First-principles data

crystal & space group & case & theory & remark & result & expt. \\
\hline
Ag3Cu3Al2 & #6 & - & PET-OMat-S (machine-learned potential) & without LO-TO splitting & top optical phonon 262 cm⁻¹ & - \\
BaHfH6 & #166 & pressurized to 3 GPa & PBE & - & change in volume -3.432 % & - \\
WSSe & #187 & +2% biaxial strain parallel to (0001), zero out-of-plane strain & HSE06 & - & calculated band gap 0.96 eV & WSSe (P3m1): optical gap = 1.9 eV (film, 1 layer, 0 K, photoluminescence) \\
InAlN2 & P3m1 & - & r2SCAN & - & energy of formation -0.73 eV per atom & - \\